Computed values

According to r2SCAN meta-GGA, a (0001)-oriented Ba3HgNb2O9 surface (space group P-3m1) has a surface energy of 0.9 J/m2. At the r2SCAN+U level, MgNi2O4 (space group Imma) shows a formation energy of -1.6 eV/atom. At the r2SCAN meta-GGA level, Be8BCl3F16 (space group P6/m) shows a magnetic moment of 0.0 μB/atom. At the r2SCAN meta-GGA level, a (130)-oriented ordered Mg0.4Zn0.6O surface (space group Pna21) shows a surface energy of 1.3 J/m2. At the r2SCAN meta-GGA level, Gd3Lu4ScH8O8 (space group P1) (remark: the magnetic order is undecided) shows a magnetic moment of 0.3 μB/atom. At the r2SCAN meta-GGA level, a (001)-oriented Ca4Hf3O10 surface (space group Pbca) shows a surface energy of 1.0 J/m2. At the r2SCAN meta-GGA level, a (110)-oriented Ba3In2O6 surface (space group I4/mmm) shows a surface energy of 0.9 J/m2. At the r2SCAN meta-GGA level, Hf3C2P2 (space group P-3m1) shows a magnetic moment of 0.0 μB/atom. At the r2SCAN meta-GGA level, ZrCu4Si2 (space group P42/mnm) shows a bulk modulus of 157 GPa. At the TASK level, TaFeRuAl (space group F-43m) shows a calculated band gap of 0.6 eV. According to r2SCAN meta-GGA, a (110)-oriented Cd23PtSe24 surface (space group P-1) (remark: perhaps lowered by a distortion) has a surface energy of 0.4 J/m2. At the r2SCAN meta-GGA level, the (22-41) surface of Ta3NbN4 (space group P-62m) shows a surface energy of 2.9 J/m2. According to r2SCAN meta-GGA, LiCuAl2 (space group Fm-3m) has a volume of 13 Å³/atom. At the r2SCAN meta-GGA level, BeB16N16 (space group P3m1) shows a magnetic moment of 0.0 μB/atom. According to r2SCAN meta-GGA, Ni2PtIrO8 (space group Cmmm) has a formation energy of -0.8 eV/atom. At the r2SCAN meta-GGA level, ZrMoO5 (space group C2/c) shows a volume of 16 Å³/atom. Experimentally, BaAg2SiS4 (I-42m) has a band gap of 2.2 eV (powder, diffuse reflectance). At the DD-RSH-CAM with spin-orbit coupling level, BaAg2SiS4 (space group I-42m) shows a calculated band gap of 2.6 eV. At the r2SCAN+U level, TlAl7Cr7SnSb8O48 (space group C2) shows a bulk modulus of 225 GPa. According to r2SCAN meta-GGA, Bi2VO5 (space group I4mm) has a largest atomic moment of 0.68 μB, a magnetisation of 0.00 T and a lead of parallel spins over the best other order of -29 meV per magnetic atom. At the r2SCAN+rVV10 level, a (11-20)-oriented BN surface (space group P63mc) shows a surface energy of 3.0 J/m2. At the r2SCAN meta-GGA level, NaY3Si4 (space group Pmmn) shows a calculated band gap of 0.0 eV. At the a learned potential, on a structure that the potential relaxed and DFT didn't level, Ta5C3N (space group Cm) shows a volume by a learned potential, on a structure that it relaxed and DFT didn't of 11.84 Å³ per atom, a formation energy by a learned potential, on a structure that it relaxed and DFT didn't of -0.798 eV per atom and an energy above rivals by a learned potential, on a structure that it relaxed and DFT didn't of 68 meV per atom. According to r2SCAN meta-GGA, a (001)-oriented ordered Ge0.5Si0.5HCl surface (space group Pmmn) has a surface energy of 0.0 J/m2. According to r2SCAN meta-GGA, Sc2NiGe6 (space group C2/m) has a formation energy of -0.5 eV/atom. At the r2SCAN meta-GGA level, Hf2MoC3 (space group C2/m) shows a bulk modulus of 276 GPa. According to r2SCAN+rVV10, Tl2Nb4O11 (space group C2/c) has a bulk modulus of 162 GPa. At the r2SCAN meta-GGA level, RbHf7N8 (space group P-6m2) shows a share of the equilibrium shape on its main form of face of 73 %. According to r2SCAN meta-GGA, Mg13Al2O16 (space group R-3m) has a bulk modulus of 164 GPa. At the r2SCAN meta-GGA level, a (26-1)-oriented Ti2Cr2ZnSi7 surface (space group C2/c) shows a surface energy of 1.5 J/m2. At the r2SCAN+D4 level, NbTe2 (space group R3m) shows a barrier to sliding of 1.64 meV/Å² and a barrier to sliding, at the harder gap if there are two of 1.64 meV/Å². According to r2SCAN+rVV10, a (101)-oriented AgI surface (space group I4/mmm) (remark: perhaps lowered by a distortion) has a surface energy of 0.3 J/m2. At the r2SCAN+rVV10 level, CsAg2VSeS3 (space group Ama2) (elements: metals) shows an energy of the cheapest swap of two unlike atoms of 1.48 eV.